DFT results

rhombohedral Ba-Pt-Au-Zn compound Ba$_{6}$PtAu$_{2}$Zn [R3, #146], neutral Zn-on-Au antisite (next to 1 Zn), 30-atom host supercell, chemical potentials taken from the elemental phases | vdW-DF2 (remark: doubtful: it includes the strain energy of another functional's geometry) | defect formation energy 1.48 eV
rhombohedral SrLa$_{2}$RuO$_{6}$ (strontium lanthanum ruthenium oxide) [R-3, #148], neutral O vacancy, 30-atom host supercell, chemical potentials taken from the elemental phases | MACE-MPA-0 (machine-learned potential) | defect formation energy 4.24 eV
tetragonal Cr-Ni compound CrNi$_{4}$ [I4/m, #87], (100) facet, 8.3 Å thick film | r2SCAN meta-GGA (remark: doubtful) | mean distance to the nearest neighbour 2.383 Å | distance between the film's outermost nuclei 7.529 Å | shortest distance between two atoms 2.351 Å
CsAsH [C2/m], (010) surface, 8.5 Å film | r2SCAN meta-GGA | calculated smallest direct gap 0.450 eV
hafnon (hafnium silicate), substitutional Ru impurity at the Hf site, site fraction 1/8 | SOGGA | substitution energy 11.28 eV
monoclinic Pb$_{6}$Cd$_{2}$SeTe$_{7}$ [Pm, #6], neutral O interstitial defect, 32-atom simulation cell | evGW0@PBEsol | calculated widest gap near the Fermi level 0.850 eV | calculated gap between filled and empty levels 0.850 eV
SnTeS4, neutral Sn vacancy in a sheet, 36-atom cell | HISS+SOC (remark: doubtful) | ionization energy 6.89 eV
tetragonal Ti-Cu-Zn compound Ti$_{3}$CuZn$_{2}$ [P4/mmm, #123], neutral Cu-on-Zn antisite, 24-atom simulation cell | HSE06 hybrid DFT | density of states within about 0.4 eV of the Fermi level 0.801 states/eV per atom
monoclinic Sr$_{12}$SiGe$_{3}$O$_{4}$ [Pm, #6] | MACE-MPA-0 (machine-learned potential) | transverse speed of sound in a polycrystal 2.734 km/s | elastic Debye temperature 304.8 K
Mg3La4Ge [P4/mmm] | HSE12s | calculated band gap 0.00 eV
rhombohedral PbSnSe$_{2}$ (lead tin selenide) [R-3m, #166] | mBEEF (remark: doubtful: it includes the strain energy of another functional's geometry) | energy of formation -0.42 eV/atom
A15 Nb$_{3}$Ir, substitutional Mn impurity at the Nb site, site fraction 1/24 | BEEF-vdW | density of states within about 0.4 eV of the Fermi level 0.794 states/eV per atom | spin polarisation near the Fermi level 1.71 % | largest spin moment on one atom 2.334 μB
orthorhombic LiCuZnHfS$_{4}$ [P222, #16] | DFT-LDA | hole mass (harmonic mean over directions) 1.229 m_e | shear modulus (Hill average) 15.83 GPa | Young's modulus (Hill average) 44.21 GPa | highest zone-centre vibration of the computed cell 435.9 cm⁻¹ | Poisson's ratio (Hill average) 0.396 | longitudinal speed of sound in a polycrystal 4.395 km/s
trigonal CrFe$_{3}$Sb$_{4}$ (chromium iron antimonide) [P-3m1, #164] | PBEsol+SOC | calculated band gap 0.00 eV
tetragonal La-Au-Zn compound La$_{3}$AuZn$_{2}$ [P4/mmm, #123] | PET-OMAD-S (machine-learned potential) (remark: doubtful: it relaxed to a cell whose proportions differ from the given one's by over 8%) | lowest optical phonon at the zone centre (negative if imaginary) 49.05 cm⁻¹
cubic Hf-Pd compound HfPd$_{3}$ [Pm-3m, #221], substitutional Ti impurity at the Hf site, site fraction 1/8 | GGA-PBEsol (remark: doubtful) | spin polarisation near the Fermi level 22.71 % | net spin moment of the cell 0.727 μB | largest spin moment on one atom 0.514 μB
Ag3Au5Sn [Imm2] | optB88-vdW | density of states within about 0.4 eV of the Fermi level 0.282 states/eV per atom
orthorhombic Na$_{5}$InO$_{4}$ (sodium indium oxide) [Pmmn, #59], (100) facet, 11.0 Å thick film | r²SCAN+rVV10 | ionization energy 4.10 eV
Ca6TiO8 [Fm-3m], N substituting for O (5-fold site), 12.5% N | MS-PBEl | net spin moment of the cell 1 μB
triclinic Ti$_{2}$CN [P-1, #2], substitutional O impurity at the C site (site 1 of 2), site fraction 1/6 | r²SCAN+D3(BJ) | substitution energy -3.58 eV
hexagonal Zr$_{2}$TiN (zirconium titanium nitride) [P6$_{3}$/mmc, #194], (11-20) facet, 6.3 Å thick film | GGA-PBEsol | work function 3.07 eV
Ta-W-Mo compound TaWMo, (100) film, approx. thickness 13 Å, Nb instead of the outermost Mo | SCAN+rVV10 | work function 4.21 eV
monoclinic TaSn$_{2}$S$_{4}$Se$_{2}$ [C2/m, #12] | DFT-LDA | density of states within about 0.2 eV of the Fermi level 0.227 states/eV per atom
orthorhombic manganese orthogermanate [Pbam, #55], (010) facet, 4.6 Å thick film | HSE06 hybrid DFT (remark: not the ground state) | electron affinity 3.09 eV
orthorhombic W-Ru-Cu-Al compound WRuCu$_{2}$Al$_{6}$ [Amm2, #38] | PET-OMAD-S (machine-learned potential) | lowest optical phonon at the zone centre (negative if imaginary) 57.22 cm⁻¹
monoclinic Y-Ru-Zn compound Y$_{3}$Ru$_{3}$Zn$_{8}$ [C2/m, #12], neutral Y vacancy (12-fold site), 28-atom simulation cell | r²SCAN+D3(BJ) | density of states within about 0.4 eV of the Fermi level 0.594 states/eV per atom
orthorhombic Al$_{2}$GeO$_{5}$ [Cmcm, #63], (001) facet, 4.7 Å thick film | WC (remark: doubtful: it includes the strain energy of another functional's geometry) | surface energy 2.06 J/m2
cubic Ta$_{6}$AlGe (tantalum aluminum germanide) [Pm-3, #200], neutral Ge-on-Ta antisite, 32-atom host supercell, chemical potentials taken from the elemental phases | GGA-PBEsol | defect formation energy -0.28 eV
AgCNS [Pnnm] | HSE06 hybrid DFT | calculated widest gap near the Fermi level 3.419 eV | calculated gap between filled and empty levels 3.419 eV; vs experimental value: AgCNS (C2/c): band gap = 3.4 eV (powder, nanostructure, diffuse reflectance)
rhombohedral La$_{2}$RuAlO$_{6}$ (lanthanum ruthenium aluminum oxide) [R-3, #148], (11-20) facet, 5.5 Å thick film | r2SCAN meta-GGA | ionization energy 4.98 eV
MnFe5 [P6/mmm] | RPA@PBEsol (remark: doubtful: it includes the strain energy of another functional's geometry) | energy of mixing from Fe and Mn in the P6/mmm structure 69.35 meV/atom
AgCu3 [P4/mmm], (110) surface, 9.5 Å film | EAM (force field) | surface energy 1.18 J/m2